Calculated properties

SrLi4As2 (R-3m), Si atom occupying an As lattice site, 1 in 14 by HSE06 => computed widest band gap in the vicinity of the Fermi level 1.223 eV, computed gap between the highest occupied and lowest unoccupied levels 0.000 eV
KNaLaNbO5 (P4/nmm) by AM05 => computed widest band gap in the vicinity of the Fermi level 3.677 eV, computed gap between the highest occupied and lowest unoccupied levels 3.677 eV
Fe2Sr2LiN3 (C2/c), In atom occupying a Fe lattice site, 1 in 8 by HSE06 => computed widest band gap in the vicinity of the Fermi level 1.120 eV, computed gap between the highest occupied and lowest unoccupied levels 1.120 eV, total magnetization of the cell 3 μ_B, maximum spin magnetic moment on a single atom 3.167 μ_B
Cd5MgS2Se4 (R3), neutral Cd-site vacancy (next to 4 Se), 24-atom cell by PBEsol (remark: doubtful: the moment doesn't fit the electron count, so bands are partly filled on this k-mesh) => computed widest band gap in the vicinity of the Fermi level 0.905 eV, computed gap between the highest occupied and lowest unoccupied levels 0.000 eV
Al2PSb (I-42d) by RS-DDH => computed widest band gap in the vicinity of the Fermi level 1.800 eV, computed gap between the highest occupied and lowest unoccupied levels 1.800 eV
CsCuZrSe3 (Cmcm), neutral Zr-on-Cu antisite, 36-atom cell by HSE06 => computed widest band gap in the vicinity of the Fermi level 0.995 eV, computed gap between the highest occupied and lowest unoccupied levels 0.000 eV
NbTaAl2O8 (Cm), P atom occupying an O lattice site (site 6 of 8), 6.25% P by HSE06@PBE => computed widest band gap in the vicinity of the Fermi level 1.901 eV, computed gap between the highest occupied and lowest unoccupied levels 1.660 eV, total magnetization of the cell 1 μ_B, maximum spin magnetic moment on a single atom 0.254 μ_B
Ca2SrO3 (P-3m1), S atom occupying an O lattice site (next to 3 Ca and 3 Sr), 1 in 12 by r2SCAN+D4 => computed widest band gap in the vicinity of the Fermi level 3.596 eV, computed gap between the highest occupied and lowest unoccupied levels 3.596 eV
Zn3Cd2Mg3S8 (Pm), neutral Mg antisite on the Cd site (site 2 of 2), 32-atom cell by HSE06 => computed widest band gap in the vicinity of the Fermi level 3.196 eV, computed gap between the highest occupied and lowest unoccupied levels 3.196 eV
As2Te3, Cl substituting for Te (3-fold site) in a sheet, 8.33% Cl by HSE06 (remark: doubtful) => computed widest band gap in the vicinity of the Fermi level 0.652 eV, total magnetization of the cell 0.500 μ_B, maximum spin magnetic moment on a single atom 0.096 μ_B
Ca6GeO8 (Fm-3m), neutral O interstitial, 30-atom cell by LDA => computed widest band gap in the vicinity of the Fermi level 2.612 eV, computed gap between the highest occupied and lowest unoccupied levels 2.612 eV
AlKS2 (C2/c) by HSE06 => computed widest band gap in the vicinity of the Fermi level 4.556 eV, computed gap between the highest occupied and lowest unoccupied levels 4.556 eV
SnAg2Se3 (Fdd2), Cd atom occupying an Ag lattice site (site 1 of 3), 1 in 8 by HSE06 => computed widest band gap in the vicinity of the Fermi level 0.349 eV, computed gap between the highest occupied and lowest unoccupied levels 0.000 eV [expt.: undoped SnAg2Se3 (phase not stated): band gap = 0.81 eV (293 K, photoelectric gap, photoconductivity)]
InBi3Sn2Se8 (C2/m), S atom occupying a Se lattice site (next to 3 Bi), 6.25% S by TM => computed widest band gap in the vicinity of the Fermi level 0.464 eV, computed gap between the highest occupied and lowest unoccupied levels 0.464 eV
VBiZn2O6 (P-1), As atom occupying an O lattice site (site 1 of 6), 1 in 24 by r2SCAN (remark: doubtful) => computed widest band gap in the vicinity of the Fermi level 0.825 eV [expt.: undoped VBiZn2O6 (P-1): band gap = 2.4 eV (powder, diffuse reflectance)]
calcium titanium oxide (CaTiO3) (Imma), P atom occupying an O lattice site (4-fold site), 1 in 24 by r2SCANh => computed widest band gap in the vicinity of the Fermi level 1.567 eV, computed gap between the highest occupied and lowest unoccupied levels 1.567 eV, total magnetization of the cell 1 μ_B, maximum spin magnetic moment on a single atom 0.435 μ_B [expt.: undoped CaTiO3 (perovskite, Pnma): band gap = 3.5 eV (approximate)]
Mn3Na2Cl8 (R-3m), Br atom occupying a Cl lattice site (3-fold site), 1 in 16 by PBEsol => computed widest band gap in the vicinity of the Fermi level 1.677 eV, computed gap between the highest occupied and lowest unoccupied levels 1.677 eV
NbTaO5 (Cc) by HISS => computed widest band gap in the vicinity of the Fermi level 5.178 eV, computed gap between the highest occupied and lowest unoccupied levels 5.178 eV
Pb2SnSTe2 (P3m1), Bi substituting for Pb (next to 6 Te), 1 in 8 by LDA => computed widest band gap in the vicinity of the Fermi level 0.296 eV, computed gap between the highest occupied and lowest unoccupied levels 0.000 eV
wolframite-type zinc tungstate, Br atom occupying an O lattice site (3-fold site), 1 in 16 by HSE06 => computed widest band gap in the vicinity of the Fermi level 2.507 eV, computed gap between the highest occupied and lowest unoccupied levels 1.471 eV, total magnetization of the cell 1 μ_B, maximum spin magnetic moment on a single atom 0.439 μ_B
AgTl2I3 (R-3) by LDA => computed widest band gap in the vicinity of the Fermi level 2.118 eV, computed gap between the highest occupied and lowest unoccupied levels 2.118 eV
indium(I) bromide (InBr) (Cmcm) by PBEsol => computed widest band gap in the vicinity of the Fermi level 0.625 eV, computed gap between the highest occupied and lowest unoccupied levels 0.625 eV [expt.: band gap = 2.13 eV (single crystal, 2 K, wavelength-modulated absorption)]
ZnCdTe2 (P3m1), vanadium atom occupying a Zn lattice site, 1 in 9 by EV93 => computed widest band gap in the vicinity of the Fermi level 0.587 eV, computed gap between the highest occupied and lowest unoccupied levels 0.000 eV
GaS2 (P-1), Cd atom occupying a Ga lattice site, 1 in 12 by r2SCAN+D3(BJ) => computed widest band gap in the vicinity of the Fermi level 1.078 eV, computed gap between the highest occupied and lowest unoccupied levels 0.196 eV
Bi2SrO6 (P-31m) by rVV10 => computed widest band gap in the vicinity of the Fermi level 2.098 eV, computed gap between the highest occupied and lowest unoccupied levels 0.938 eV [expt.: band gap = 1.93 eV (PbSb2O6 type)]
InNa3P2O8 (C2/m), neutral He interstitial, 42-atom cell by DD-RSH-CAM => computed widest band gap in the vicinity of the Fermi level 8.279 eV, computed gap between the highest occupied and lowest unoccupied levels 8.279 eV
Cs2SbSnH (P-1), neutral Cu interstitial, 30-atom cell by DSH => computed widest band gap in the vicinity of the Fermi level 1.035 eV, computed gap between the highest occupied and lowest unoccupied levels 1.035 eV, total magnetization of the cell 1 μ_B, maximum spin magnetic moment on a single atom 0.191 μ_B
Pb2HfSnO6 (R3) by B1WC => computed widest band gap in the vicinity of the Fermi level 4.028 eV, computed gap between the highest occupied and lowest unoccupied levels 4.028 eV
Mo4SSe4Te3 (Cm) by evGW0@r2SCAN => computed widest band gap in the vicinity of the Fermi level 0.954 eV, computed gap between the highest occupied and lowest unoccupied levels 0.954 eV
thortveitite-type indium germanate, Fe atom occupying an In lattice site, 1 in 8 by DD-r2SCANH => computed widest band gap in the vicinity of the Fermi level 5.331 eV, computed gap between the highest occupied and lowest unoccupied levels 5.331 eV, total magnetization of the cell 5 μ_B, maximum spin magnetic moment on a single atom 4.339 μ_B [expt.: undoped In2Ge2O7 (C2/m): band gap = 4.43 eV]
Ba2VPO7 (Cm), neutral O vacancy (site 2 of 5), 33-atom cell by GW (G0W0 from r2SCAN) => computed widest band gap in the vicinity of the Fermi level 5.502 eV, computed gap between the highest occupied and lowest unoccupied levels 5.502 eV
AlLiSi2O6 (C222), F atom occupying an O lattice site (3-fold site), 1 in 18 by r2SCAN => computed widest band gap in the vicinity of the Fermi level 5.283 eV, computed gap between the highest occupied and lowest unoccupied levels 0.000 eV